Ba4Eu4Zn3PtO15 in P63mc, No. 186 was studied in DFT (r2SCAN), where its atomic volume equals 15 Å3/atom. In experiments on it, the volume is 14.76 Å³/atom (diffraction). Bi6Hf9Te16 in P-1, No. 2 was studied in r2SCAN+rVV10, where its bulk modulus B0 equals 31 GPa.